Bi2HgO4 (#12) by r2SCAN+rVV10 -> formation energy from the elements -1.1 eV per atom
Cs3Tl4Ca2Cl11 (#44) by r2SCAN+rVV10 -> formation energy from the elements -2.0 eV per atom
Be(N3)Cl (#13) by DFT (r2SCAN) -> formation energy from the elements -0.4 eV per atom
Na3TeF (#194) by DFT (r2SCAN) -> formation energy from the elements -1.9 eV per atom
SrGd2B2N4 (Immm) by DFT (r2SCAN) -> formation energy from the elements -1.4 eV per atom
MgGe2Se2 (#164) by r2SCAN+rVV10 -> formation energy from the elements -0.7 eV per atom
Bi3OTe2 (P-3m1) by r2SCAN+rVV10 -> formation energy from the elements -0.3 eV per atom
ordered Mg3.5Hg0.5Ta2O9 (#143) by DFT (r2SCAN) -> formation energy from the elements -2.9 eV per atom
NaNbN2 (#122) by r2SCAN+rVV10 -> formation energy from the elements -1.0 eV per atom
Li4SnSb3 (#123) by DFT (PBE) -> formation energy from the elements -0.4 eV per atom
TiAu2 (#139) by DFT (r2SCAN) -> formation energy from the elements -0.5 eV per atom
Cu2InCrS4 (#8) by DFT (r2SCAN) -> formation energy from the elements -0.7 eV per atom
PtBeSi (#216) by DFT (r2SCAN) -> formation energy from the elements -0.5 eV per atom
purple plague (AuAl2) (#225) by DFT (PBEsol) -> formation energy from the elements -0.5 eV per atom [lab value: formation enthalpy -30.2 kcal/mol, or -0.437 eV/atom (298 K)]
Sr2TcRh4B4 (#69) by DFT (PBEsol) -> formation energy from the elements -0.4 eV per atom
CsAsOF4 (#14) by r2SCAN+rVV10 -> formation energy from the elements -2.5 eV per atom
K2ScReO6 (#225) by DFT (r2SCAN) -> formation energy from the elements -2.5 eV per atom
Mg2Pd4PbSi (#166) by DFT (r2SCAN) -> formation energy from the elements -0.6 eV per atom
Mg4Rh7As6 (#229) by DFT (r2SCAN) -> formation energy from the elements -0.7 eV per atom
La2O2S (#38) by DFT (r2SCAN) -> formation energy from the elements -3.4 eV per atom [lab value: La2O2S (P-3m1): formation enthalpy -1724 kJ/mol (powder, average of compiled experimental values)]
half-Heusler HfIrSb (F-43m) by DFT (r2SCAN) -> formation energy from the elements -1.1 eV per atom
CsTi2Cu2As4 (#21) by DFT (r2SCAN) -> formation energy from the elements -0.6 eV per atom
InI3 (P21/c) by r2SCAN+rVV10 -> formation energy from the elements -0.6 eV per atom [lab value: formation enthalpy -55 kcal/mol, or -0.596 eV/atom (298 K)]
LuAu4 (#87) by DFT (r2SCAN) -> formation energy from the elements -0.6 eV per atom
CaCu3Zn2 (#191) by DFT (PBEsol) -> formation energy from the elements -0.2 eV per atom
ordered In0.5Ga0.5SiS (#11) by hybrid DFT (HSE06) -> formation energy from the elements -0.4 eV per atom
NaLiCl2 (P4/mmm) by DFT (r2SCAN) -> formation energy from the elements -2.1 eV per atom
LiAu5 (#65) by DFT (r2SCAN) -> formation energy from the elements -0.2 eV per atom
Cs2Nb3ReO12 (#160) by DFT (r2SCAN) -> formation energy from the elements -2.6 eV per atom
KLi2BAs2 (#139) by r2SCAN+rVV10 -> formation energy from the elements -0.5 eV per atom
BaIr4Sb12 (Im-3) by DFT (r2SCAN) -> formation energy from the elements -0.5 eV per atom
TiCo2Ir (#123) by DFT (r2SCAN) -> formation energy from the elements -0.4 eV per atom